Computed values

When Ca<sub>6</sub>AlSnO<sub>2</sub> in Fm-3m (biaxial ε<sub>∥</sub> = +3%, (001) plane) is calculated with r2SCAN, the cell volume per atom is 23 A^3/atom.
When Ti<sub>3</sub>Co<sub>7</sub> in C2/m (at p = 10 GPa) is calculated with MEAM (force field), the cell volume per atom is 11 A^3/atom.
We ran PBEsol on BaCoO2H in P4/mmm and found that its cell volume per atom is 11 A^3/atom.
In the lab, C7H3ClN2O2 (P-1) at ambient pressure shows a volume of 12.91 Å³/atom (294 K, diffraction). We ran r2SCAN+D3(BJ) on C7H3ClN2O2 in P-1 (at 1.5 GPa) and found that its cell volume per atom is 11 A^3/atom.